Computed values

Task: estimate the PET-OMat-S (machine-learned potential) result for Pt2PdCu3 [P4/mmm].
Answer: volume 14 Å³ per atom

Task: estimate the r2SCAN meta-GGA result for PSb$_2$Y$_3$ [I4/mmm, tetragonal].
Answer: volume 28 Å³ per atom

Q: What does DFT (PBEsol) give for HfTiPt3Ni3 [Fmmm]?
A: The volume is 14 Å³ per atom.

Q: What does r2SCAN+D3(BJ)-ATM give for K2VBr6 [C2/m]?
A: The volume is 30 Å³ per atom.

Q: What does HSE12s give for Ag$_7$AuSn [Imm2, orthorhombic]?
A: The volume is 18 Å³ per atom.

Task: estimate the MACE-MPA-0 (machine-learned potential) result for CdPb$_2$Se$_2$Te [P$\bar{3}$m1, trigonal].
Answer: volume 29 Å³ per atom

Task: estimate the r2SCAN+rVV10 result for Ca$_2$Pd$_3$ [Cmce, orthorhombic].
Answer: volume 21 Å³ per atom

Q: What does r2SCAN meta-GGA give for AsPdRu [F$\bar{4}$3m, cubic]?
A: The volume is 16 Å³ per atom.

Q: What does SOGGA give for Rh3Sn [Fmmm]?
A: The volume is 15 Å³ per atom.

Task: estimate the DFT (PBEsol) result for AsBa$_2$BiH$_2$Mg$_2$ [P2$_1$/m, monoclinic].
Answer: volume 24 Å³ per atom

Task: estimate the DFT (PBEsol) result for Cu2P [P4/nmm].
Answer: volume 13 Å³ per atom

Task: estimate the SevenNet-l3i5 (machine-learned potential) result for Cr$_3$V$_3$W$_2$ [C2, monoclinic].
Answer: volume 13 Å³ per atom

Task: estimate the r2SCAN+D3(BJ) result for ZrTi2N4 [Cmcm].
Answer: volume 10 Å³ per atom

In experiments on InLa3N (Pm-3m), the volume is 26.96 Å³/atom (diffraction).
Q: What does DFT (PBEsol) give for inverse perovskite InLa$_3$N?
A: The volume is 26 Å³ per atom.

Q: What does HSE06 hybrid DFT give for CaAg4Bi [F-43m]?
A: The volume is 22 Å³ per atom.

Q: What does PET-MAD-S 1.6 (machine-learned potential) give for Sc6As4TeS [C2/m]?
A: The volume is 21 Å³ per atom.

Task: estimate the PET-OMAD-S (machine-learned potential) result for Nb4Ru5Ir [P-1].
Answer: volume 15 Å³ per atom

Task: estimate the DFT (PBEsol) result for CoTa$_5$ [P2/m, monoclinic] (remark: doubtful: it relaxed to a cell whose proportions differ from the given one's by over 8%).
Answer: volume 16 Å³ per atom

Q: What does PET-OMAD-S (machine-learned potential) give for Pb$_3$S$_4$Sn$_3$Te$_2$ [Cm, monoclinic]?
A: The volume is 27 Å³ per atom.

Task: estimate the DFT (PBEsol) result for N$_2$NaTa [I$\bar{4}$2d, tetragonal].
Answer: volume 16 Å³ per atom

Measurements on Pt2Ta (Cmcm) find a volume of 15.90 Å³/atom (diffraction).
Q: What does DFT (PBEsol) give for Pt$_2$Ta [I4/mmm, tetragonal]?
A: The volume is 16 Å³ per atom.

Q: What does HSE06+D3 give for Sn2S3Se [P-1]?
A: The volume is 25 Å³ per atom.

Q: What does PET-OMat-S (machine-learned potential) give for BC$_3$Cr$_8$ [C2, monoclinic]?
A: The volume is 9 Å³ per atom.

Q: What does HSE06+D3 give for FGaS [Pnnm, orthorhombic]?
A: The volume is 18 Å³ per atom.